formula, space group, case, theory, remark, result, measured
SnSSe, P2_1/m, -, LDA, -, calculated band gap 0.60 eV, "SnSSe (alloy, P-3m1): band gap 1.59 eV (nanostructure, diffuse reflectance)"
InAs, R-3m, "Sn-on-In substitution, biaxial ε∥ = +0.8% on (111), 25% Sn", rSCAN, -, electronic DOS in a window of about ±0.4 eV centered on the Fermi energy 0.422 states/eV per atom, -
Ga2SeS, P63mc, "sheet, 1 layer", HSE06@PBE, -, calculated band gap 3.11 eV, -
HfZrGeTiO8, P2, -, PBE, -, maximum zone-centre vibrational frequency of the computational cell 794.2 cm-1; HfZr2TiO8–HfGe2TiO8 mixing energy (C222 endmembers as reference) 13.20 meV/atom, -
Mo2W2Se7Te, P3m1, -, HSE06@PBE, -, calculated width of the largest electronic gap close to EF 1.005 eV; calculated energy of the lowest unoccupied state relative to the highest occupied state 1.005 eV, -
MoWS4, -, two-dimensional crystal, PBE0, -, calculated width of the largest electronic gap close to EF 2.950 eV; calculated energy of the lowest unoccupied state relative to the highest occupied state 2.950 eV, -
W2SSe3, C2/m, "two-dimensional crystal, 2 layers thick", HSE06@PBE, -, calculated smallest valence-to-conduction band gap at the same k-point 1.982 eV, -
Ga-jadeite (GaNaSi2O6), -, -, revPBE+D3(BJ), doubtful: it includes the strain energy of another functional's geometry, formation energy from the elements -2.38 eV atom⁻¹, -
MoWTaSi6, Fmm2, -, PET-MAD-S 1.6 (machine-learned potential), -, Hill shear modulus 159.8 GPa; Hill Young's modulus EH 369.6 GPa; Poisson's ratio (Voigt–Reuss–Hill average) 0.156; polycrystalline longitudinal elastic wave velocity vl 6.784 km s⁻¹; isotropic aggregate VS 4.330 km s⁻¹; ΘD (elastic) 593.2 K, -
GaLiS2(100) surface, Pmn2_1, 17.1-Å-thick slab, HSE06@PBE, -, calculated band gap 3.18 eV, bulk GaLiS2 (Pna21): band gap 4.15 eV
PtCs2C2(11-20) surface, P-3m1, 5.6-Å-thick slab, HSE06@PBE, -, IP 1.90 eV, -
zinc blende SiGe(110) surface, F-43m, "d_slab = 21.8 Å, hydrogen termination", PBE, -, surface energy referenced to the bulk and molecular H2 0.243 J/m², -
VAsBr, P3m1, -, PBE+D3(BJ), -, electronic DOS in a window of about ±0.2 eV centered on the Fermi energy 0.714 states/eV per atom; Fermi velocity averaged over the Fermi surface 2.255 10⁵ m/s; spin polarisation near the Fermi level 20.61 %; maximum atom-resolved spin moment 0.671 μ_B, -
rhombohedral TiBaO3, R3m, -, MACE-MPA-0 (machine-learned potential), -, cell volume per atom 13.5 Å3/atom, volume 12.84 Å³/atom (diffraction)
GaAl2Tl3Se5Te, Cm, -, r2SCAN+D4, -, formation energy from the elements -0.53 eV atom⁻¹, -
Sn7Ir5, I4mm, "Sb-on-Sn substitution (site 2 of 3), with 14.3% antimony", LDA, -, electronic DOS in a window of about ±0.4 eV centered on the Fermi energy 0.305 states/eV per atom, -
beta-Si3N4, -, "neutral N-site vacancy (site 2 of 2), calculated in a cell of 28 atoms", PBEsol, doubtful, total spin magnetic moment of the cell 0.294 μ_B; maximum atom-resolved spin moment 0.073 μ_B, -
cubic perovskite HfSrO3, -, -, PBEsol, -, cell volume per atom 13.7 Å3/atom, -
In2ScYN4, P4/mmm, "neutral N-site vacancy (next to 2 In and 4 Y), 32-atom supercell, elemental reference states", PBE, doubtful: it includes the strain energy of another functional's geometry, formation energy E_f 2.02 eV, -
Al6ThLu, P-6m2, "neutral B interstitial defect, 24-atom supercell, elemental reference states", PET-OMat-S (machine-learned potential), -, formation energy E_f 1.01 eV, -
InCuAuCo(110) surface, F-43m, 4.3-Å-thick slab, AM05, doubtful, spin polarisation near the Fermi level -70.11 %; maximum atom-resolved spin moment 1.349 μ_B, -
defect chalcopyrite Al2CdTe4, -, "neutral antisite Al on the Cd sublattice, calculated in a cell of 35 atoms", PBE, -, mean outward relaxation of the nearest neighbours around the defect -0.139 angstrom; largest displacement of a host atom 0.144 angstrom, -
Sb4SeTe5, C2/m, "sheet, 1 layer", r2SCAN+D3(BJ), -, cleavage energy Ecl 0.33 J/m², -
KNa3In2Al2, P-4m2, "Sn substituting for In (site 2 of 2), 1 in 8", PBEsol, -, substitution energy E_sub -0.12 eV, -
IrAl(11-20) surface, R-3m, 4.2-Å-thick slab, LDA, -, mean distance to the closest neighbouring atom 2.564 angstrom; film thickness (nucleus to nucleus) 2.914 angstrom; minimum interatomic distance 2.537 angstrom, -
Mo3TaS8, Pmm2, -, GFN1-xTB (tight binding), -, electronic DOS in a window of about ±0.4 eV centered on the Fermi energy 0.296 states/eV per atom, -
Al2GaNP2, I-4m2, -, MACE-MPA-0 (machine-learned potential), -, cell volume per atom 16.6 Å3/atom, -
ZnO, F-43m, "(110) surface, 8.0 Å film", TPSS, doubtful: it includes the strain energy of another functional's geometry, E_surf 0.94 J/m², -
cubic TiSrO3, Pm-3m, "N-on-O substitution, with 16.7% nitrogen", PBEsol, -, total spin magnetic moment of the cell 0.986 μ_B; maximum atom-resolved spin moment 0.530 μ_B, -
CoCuSi4, R-3m, "Pd substituting for Cu, 1 in 4", vdW-DF-C09, -, electronic DOS in a window of about ±0.4 eV centered on the Fermi energy 0.288 states/eV per atom, -
CuSnO2, P4mm, "two-dimensional crystal, 2 layers thick", PBE+D3(BJ), doubtful, workfunction 5.17 eV, -
Pt2O2SeS, Pm, -, rVV10, -, cell volume per atom 15.3 Å3/atom, -